{"formula": "ZnSnS2", "sg": "P-6m2, no. 187", "xc": "rev-vdW-DF2", "volumetric mass density [g cm⁻³]": 3.738, "avg. NN distance rNN [Å]": 2.437, "unit-cell parameter a [Å]": 3.842, "unit-cell edge length c [Å]": 17.25, "average of the 3 shortest interatomic distances from the Zn site [Å]": 2.237}
{"formula": "TiSiC2", "sg": "Pmm2, no. 25", "xc": "PBEsol", "volumetric mass density [g cm⁻³]": 3.745, "avg. NN distance rNN [Å]": 1.779, "unit-cell parameter a [Å]": 2.561, "lattice parameter b [Å]": 2.940, "unit-cell edge length c [Å]": 5.887, "average of the 2 shortest interatomic distances from the Ti site [Å]": 2.143}
{"formula": "Sr2TiHfO6", "sg": "P4/mmm, no. 123", "xc": "PBEsol", "volumetric mass density [g cm⁻³]": 6.446, "avg. NN distance rNN [Å]": 2.137, "unit-cell parameter a [Å]": 5.644, "unit-cell edge length c [Å]": 4.024, "average of the 6 shortest interatomic distances from the Hf site [Å]": 2.039}
{"formula": "TiNbN2", "sg": "Pmm2", "xc": "PBEsol", "volumetric mass density [g cm⁻³]": 6.942, "avg. NN distance rNN [Å]": 2.164, "unit-cell parameter a [Å]": 2.768, "lattice parameter b [Å]": 2.899, "unit-cell edge length c [Å]": 5.030, "average of the 6 shortest interatomic distances from the Nb site [Å]": 2.187}
{"formula": "Ru2AsSi", "sg": "Fm-3m, no. 225", "xc": "PBE", "volumetric mass density [g cm⁻³]": 9.266, "avg. NN distance rNN [Å]": 2.609, "unit-cell parameter a [Å]": 6.025, "average of the 8 shortest interatomic distances from the As site [Å]": 2.609}
{"formula": "AuGaS2", "sg": "P-6m2, no. 187", "xc": "PBE+D3(BJ)", "volumetric mass density [g cm⁻³]": 6.113, "avg. NN distance rNN [Å]": 2.356, "unit-cell parameter a [Å]": 3.823, "unit-cell edge length c [Å]": 14.20, "average of the 4 shortest interatomic distances from the Au site [Å]": 2.451}
{"formula": "SnGePb3", "sg": "Cm, no. 8", "xc": "r2SCAN", "volumetric mass density [g cm⁻³]": 7.371, "avg. NN distance rNN [Å]": 2.822, "unit-cell parameter a [Å]": 8.104, "lattice parameter b [Å]": 4.669, "unit-cell edge length c [Å]": 19.54, "β (conventional cell) [degrees]": 97.74}
{"formula": "Sr2PbSnO6", "sg": "P4/mmm, no. 123", "xc": "PBEsol", "volumetric mass density [g cm⁻³]": 6.941, "avg. NN distance rNN [Å]": 2.218, "unit-cell parameter a [Å]": 4.147, "unit-cell edge length c [Å]": 8.307, "average of the 12 shortest interatomic distances from the Sr site [Å]": 2.934}
{"formula": "Ta2VSi6", "sg": "C222, no. 21", "xc": "PBEsol", "volumetric mass density [g cm⁻³]": 7.790, "avg. NN distance rNN [Å]": 2.515, "unit-cell parameter a [Å]": 4.671, "lattice parameter b [Å]": 8.190, "unit-cell edge length c [Å]": 6.479, "average of the 10 shortest interatomic distances from the V site [Å]": 2.632}
{"formula": "MgCd2CoO4", "sg": "P3m1, no. 156", "xc": "r2SCAN", "remark": "not the ground state", "volumetric mass density [g cm⁻³]": 5.536, "avg. NN distance rNN [Å]": 2.035, "unit-cell parameter a [Å]": 3.405, "unit-cell edge length c [Å]": 11.12, "average of the 4 shortest interatomic distances from the Co site [Å]": 2.008}
{"formula": "In3P2Sb", "sg": "C222, no. 21", "xc": "PBE", "volumetric mass density [g cm⁻³]": 4.948, "avg. NN distance rNN [Å]": 2.641, "unit-cell parameter a [Å]": 6.178, "lattice parameter b [Å]": 18.51, "unit-cell edge length c [Å]": 6.199}
{"formula": "Cu3Al4", "sg": "C2/m, no. 12", "xc": "PBEsol", "volumetric mass density [g cm⁻³]": 5.194, "avg. NN distance rNN [Å]": 2.604, "unit-cell parameter a [Å]": 8.648, "lattice parameter b [Å]": 3.698, "unit-cell edge length c [Å]": 6.021, "β (conventional cell) [degrees]": 97.53}
{"formula": "BaSrAs4O12", "sg": "P2/m, no. 10", "xc": "PBE", "volumetric mass density [g cm⁻³]": 4.857, "avg. NN distance rNN [Å]": 1.955, "unit-cell parameter a [Å]": 4.973, "lattice parameter b [Å]": 8.616, "unit-cell edge length c [Å]": 5.719, "β (conventional cell) [degrees]": 90.09}
{"formula": "tin monoxide (SnO)", "sg": "C2/m, no. 12", "xc": "PBE", "volumetric mass density [g cm⁻³]": 5.728, "avg. NN distance rNN [Å]": 2.207, "unit-cell parameter a [Å]": 13.83, "lattice parameter b [Å]": 3.927, "unit-cell edge length c [Å]": 7.392, "β (conventional cell) [degrees]": 103.5, "experiment": "SnO (tetragonal, P4/nmm): density = 6.45 g/cm³ (298 K)"}
{"formula": "Cd3Be2S5", "sg": "R3m, no. 160", "xc": "PBE", "volumetric mass density [g cm⁻³]": 4.044, "avg. NN distance rNN [Å]": 2.290, "unit-cell parameter a [Å]": 3.870, "unit-cell edge length c [Å]": 48.96, "average of the 4 shortest interatomic distances from the Be site [Å]": 2.252}
{"formula": "W2Re2S7Se", "sg": "Pm, no. 6", "xc": "r2SCAN+D3(BJ)", "volumetric mass density [g cm⁻³]": 7.973, "avg. NN distance rNN [Å]": 2.395, "unit-cell parameter a [Å]": 5.532, "lattice parameter b [Å]": 3.167, "unit-cell edge length c [Å]": 12.41, "β (conventional cell) [degrees]": 90.16}
{"formula": "B20 manganese monosilicide", "xc": "PBEsol", "volumetric mass density [g cm⁻³]": 6.168, "avg. NN distance rNN [Å]": 2.260, "unit-cell parameter a [Å]": 4.472, "average of the 13 shortest interatomic distances from the Si site [Å]": 2.568, "experiment": "density = 5.9 g/cm³ (given as specific gravity), a = 4.56 Å (cubic)"}
{"formula": "HfSnNbSe6", "sg": "P3m1, no. 156", "xc": "rev-vdW-DF2", "volumetric mass density [g cm⁻³]": 6.576, "avg. NN distance rNN [Å]": 2.672, "unit-cell parameter a [Å]": 3.695, "unit-cell edge length c [Å]": 18.46, "average of the 6 shortest interatomic distances from the Sn site [Å]": 2.700}
{"formula": "MgY4ScRh2", "sg": "R-3m, no. 166", "xc": "PBE", "volumetric mass density [g cm⁻³]": 5.599, "avg. NN distance rNN [Å]": 3.050, "unit-cell parameter a [Å]": 5.030, "unit-cell edge length c [Å]": 25.61, "average of the 14 shortest interatomic distances from the Rh site [Å]": 3.335}
{"formula": "calcium hydride (CaH2)", "sg": "P4_2/mnm, no. 136", "xc": "LDA", "volumetric mass density [g cm⁻³]": 1.591, "avg. NN distance rNN [Å]": 2.190, "unit-cell parameter a [Å]": 4.926, "unit-cell edge length c [Å]": 3.622, "average of the 6 shortest interatomic distances from the Ca site [Å]": 2.213, "experiment": "CaH2 (orthorhombic, Pnma): density = 1.9 g/cm³ (calculated from unit cell)"}
{"formula": "PbSi2N4", "sg": "Pm, no. 6", "case": "pressurized to 10 GPa", "xc": "PBEsol", "volumetric mass density [g cm⁻³]": 6.636, "avg. NN distance rNN [Å]": 1.802, "average of the 4 shortest interatomic distances from the Pb site [Å]": 2.105}
{"formula": "Ga3AlAs2P2", "sg": "Cm, no. 8", "xc": "PBEsol", "volumetric mass density [g cm⁻³]": 4.341, "avg. NN distance rNN [Å]": 2.382, "unit-cell parameter a [Å]": 13.02, "lattice parameter b [Å]": 3.930, "unit-cell edge length c [Å]": 6.801, "β (conventional cell) [degrees]": 100.1}
{"formula": "HfSn5O6", "sg": "P-6, no. 174", "xc": "PBEsol", "volumetric mass density [g cm⁻³]": 7.577, "avg. NN distance rNN [Å]": 2.279, "unit-cell parameter a [Å]": 5.546, "unit-cell edge length c [Å]": 7.142, "mean first-shell distance at the Sn site [Å]": 2.562}
{"formula": "Pb3Zr2SnO9", "sg": "Pm", "xc": "r2SCAN", "volumetric mass density [g cm⁻³]": 8.189, "avg. NN distance rNN [Å]": 2.105, "unit-cell parameter a [Å]": 5.963, "lattice parameter b [Å]": 4.129, "unit-cell edge length c [Å]": 9.279, "β (conventional cell) [degrees]": 108.7}
{"formula": "tin dioxide (SnO2)", "sg": "Pbca, no. 61", "xc": "PBEsol", "volumetric mass density [g cm⁻³]": 6.552, "avg. NN distance rNN [Å]": 2.053, "unit-cell parameter a [Å]": 5.496, "lattice parameter b [Å]": 9.658, "unit-cell edge length c [Å]": 5.756, "average of the 6 shortest interatomic distances from the Sn site [Å]": 2.070, "experiment": "SnO2 (cassiterite, P42/mnm): density = 6.95 g/cm³ (single crystal)"}
{"formula": "Pt2Hg2O7", "sg": "Fd-3m, no. 227", "case": "under uniaxial strain of +1% in the [001] direction", "xc": "PBE", "volumetric mass density [g cm⁻³]": 10.84, "avg. NN distance rNN [Å]": 2.062, "d_min(Pt–first shell) [Å]": 1.991, "longest Pt–X distance (X = first-shell neighbor) [Å]": 2.000, "mean lateral strain ε_lat [%]": -0.317}
{"formula": "AgCu2Sb", "sg": "P3m1, no. 156", "xc": "PBE", "volumetric mass density [g cm⁻³]": 8.362, "avg. NN distance rNN [Å]": 2.630, "unit-cell parameter a [Å]": 4.349, "unit-cell edge length c [Å]": 12.97, "average of the 14 shortest interatomic distances from the Sb site [Å]": 3.162}
{"formula": "CsCu2I3", "sg": "Cmcm", "xc": "PBEsol", "volumetric mass density [g cm⁻³]": 5.138, "avg. NN distance rNN [Å]": 2.791, "unit-cell parameter a [Å]": 11.35, "lattice parameter b [Å]": 13.62, "unit-cell edge length c [Å]": 5.358, "mean first-shell distance at the I site [Å]": 2.624, "experiment": "density = 5.01 g/cm³ (single crystal), a = 10.505, b = 13.147, c = 6.072 Å (diffraction, on the paper's own axes)"}
{"formula": "NaCuAs", "sg": "P63/mmc", "xc": "PBE", "volumetric mass density [g cm⁻³]": 4.212, "avg. NN distance rNN [Å]": 2.640, "unit-cell parameter a [Å]": 4.056, "unit-cell edge length c [Å]": 8.937, "average of the 3 shortest interatomic distances from the Cu site [Å]": 2.341}
{"formula": "Pb2CdFeO4", "sg": "Pmmm, no. 47", "xc": "PBEsol", "volumetric mass density [g cm⁻³]": 9.010, "avg. NN distance rNN [Å]": 2.105, "unit-cell parameter a [Å]": 3.467, "lattice parameter b [Å]": 4.111, "unit-cell edge length c [Å]": 8.362, "average of the 4 shortest interatomic distances from the Cd site [Å]": 2.201}
{"formula": "La3Sc3Zn2C2", "sg": "P-4m2", "xc": "PBEsol", "volumetric mass density [g cm⁻³]": 5.457, "avg. NN distance rNN [Å]": 2.507, "unit-cell parameter a [Å]": 4.696, "unit-cell edge length c [Å]": 9.747, "average of the 12 shortest interatomic distances from the Zn site [Å]": 3.366}
{"formula": "Pb5Ge2Si5", "sg": "Pmm2", "xc": "PBEsol", "volumetric mass density [g cm⁻³]": 6.493, "avg. NN distance rNN [Å]": 2.576, "unit-cell parameter a [Å]": 4.192, "lattice parameter b [Å]": 4.313, "unit-cell edge length c [Å]": 18.70, "average of the 4 shortest interatomic distances from the Pb site [Å]": 2.734}